{"compound": "Co9Rh2Ir", "space_group": "P-62m", "system": "(0001) in-plane biaxial strain of +1.5%", "method": "DFT-LDA", "magnetization M [μB/atom]": 1.3}
{"compound": "Hf7CN6", "space_group": "R-3m", "system": "+1% biaxial strain in the (0001) plane", "method": "DFT (PBEsol)", "volume [A^3/atom]": 12}
{"compound": "rock-salt sodium bromide", "space_group": "Fm-3m", "system": "(111) in-plane biaxial strain of -0.75%", "method": "DFT (PBE)", "static relative permittivity": 7, "lab value": "unstrained NaBr (Fm-3m): static permittivity 6.4"}
{"compound": "NbVC2", "space_group": "P-6m2", "method": "PET-OMat-S (machine-learned potential)", "G_Hill [GPa]": 120.0, "VRH Young's modulus [GPa]": 316.5, "C11 [GPa]": 471.3, "C12 [GPa]": 195.6, "C13 [GPa]": 156.1, "C33 [GPa]": 690.8}
{"compound": "Al4GaInN6", "space_group": "Cm", "method": "HSE06@PBE", "computed electronic band gap [eV]": 3.5}
{"compound": "AlB3N2As2", "space_group": "P3m1", "method": "rev-vdW-DF2", "DOS near EF (about ±0.2 eV) [states/eV per atom]": 0.212}
{"compound": "V2S5", "space_group": "Cmmm", "method": "TPSS", "DOS near EF (about ±0.2 eV) [states/eV per atom]": 0.456, "degree of spin polarisation around EF [%]": 9.58, "maximum local spin moment [μ_B]": 0.739}
{"compound": "L12 Fe3Ge", "method": "DFT (r2SCAN)", "volume [A^3/atom]": 12, "lab value": "Fe3Ge (P63/mmc): volume 12.21 Å³/atom (diffraction)"}
{"compound": "Co3Ho2Si5", "space_group": "Ibam", "method": "DFT (PBE)", "volume [A^3/atom]": 15}
{"compound": "gallium(II) selenide", "system": "2D form, ε_biax = +2% in plane", "method": "DFT (PBEsol)", "electron affinity (EA) [eV]": 4.1}
{"compound": "cubic PbKCl3", "method": "WC", "computed lowest direct band-gap energy E_dir [eV]": 2.046}
{"compound": "orthorhombic perovskite barium titanium oxide", "system": "(010) in-plane biaxial strain of +1.5%", "method": "hybrid DFT (HSE06)", "computed electronic band gap [eV]": 3.5, "lab value": "unstrained BaTiO3 (tetragonal, P4mm): band gap 3.2 eV"}
{"compound": "InGa2PAs2", "space_group": "P3m1", "method": "hybrid DFT (HSE06)", "computed lowest direct band-gap energy E_dir [eV]": 0.603}
{"compound": "MoCoNi", "space_group": "I4mm", "method": "DFT (PBEsol)", "DOS near EF (about ±0.2 eV) [states/eV per atom]": 1.171, "Fermi-surface average of vF [10⁵ m/s]": 2.848, "degree of spin polarisation around EF [%]": -24.69, "maximum local spin moment [μ_B]": 0.782}
{"compound": "bcc elemental silver", "method": "WC", "DOS near EF (about ±0.2 eV) [states/eV per atom]": 0.278, "Fermi-surface average of vF [10⁵ m/s]": 13.93, "C11 [GPa]": 115.5, "C12 [GPa]": 123.2, "C44 [GPa]": 74.04}
{"compound": "TaWMo2S8", "space_group": "Pmm2", "system": "+2.4% uniaxial strain along [100]", "method": "GFN1-xTB (tight binding)", "volume [A^3/atom]": 17}